{"formula": "Na₂H₃CO₄F", "sg": "P2₁/m", "case": "(010) biaxial strain, ε = +2%", "xc": "PBEsol", "mean atomic volume [Å³ per atom]": 10.1}
{"formula": "CsAuBr3", "sg": "C2/m", "xc": "PBE", "mean atomic volume [Å³ per atom]": 37.2}
{"formula": "Sb₄AlGaN₃P₃", "sg": "P3m1", "xc": "LDA", "mean atomic volume [Å³ per atom]": 20.7}
{"formula": "B1 InP", "xc": "r2SCAN", "mean atomic volume [Å³ per atom]": 20.7, "measured": "InP (F-43m): volume = 25.27 Å³/atom (diffraction)"}